| Crystal | Space group | System | Functional | Average volume per atom [Å3/atom] | lab value |
|---|---|---|---|---|---|
| inverse perovskite Ti₃AlN | - | - | SCAN+rVV10 | 13.9 | - |
| CaLaGaSn | Amm2, #38 | - | r2SCAN meta-GGA | 29.4 | - |
| La₄BiS₇ | P4̄m2, #115 | - | DFT (PBEsol) | 23.1 | - |
| K₄Li₂AlGaP₄ | I222, #23 | +1.5% isotropic strain within the (001) plane | DFT (PBEsol) | 23.0 | - |
| URh2Ge2 | I4/mmm | - | HSE06 hybrid DFT | 17.6 | - |
| CdZn₇S₇Se | P3m1, #156 | - | DFT (PBEsol) | 20.2 | - |
| PtRh₃Al₄ | Im3̄m, #229 | - | HSE06 hybrid DFT | 13.4 | - |
| V₃CP | Cmcm, #63 | - | PET-OMat-S (machine-learned potential) | 11.4 | - |
| MoCo₅ | Cmmm, #65 | -3% isotropic strain within the (100) plane | r2SCAN meta-GGA | 11.1 | - |
| FeNi2Pd2Cu3 | P4mm | - | PET-OMat-S (machine-learned potential) | 12.5 | - |
| AgScPt₂Ga₂ | P3̄m1, #164 | - | DFT (PBEsol) | 16.1 | - |
| Ru₂CoSn | F4̄3m, #216 | - | PET-OMat-S (machine-learned potential) | 15.0 | - |
| tetragonal Zn₂TiO₄ | - | - | SevenNet-l3i5 (machine-learned potential) | 11.2 | volume 10.81 Å³/atom (diffraction) |
| Ag₃BiTe₄ | C2/m, #12 | - | r2SCAN meta-GGA | 27.9 | - |
| FeCo₃Ni₃ | P6₃/m, #176 | - | r2SCAN meta-GGA | 10.7 | - |
| Sc4CSeS2 | Cccm | - | PET-OMAD-S (machine-learned potential) | 16.7 | - |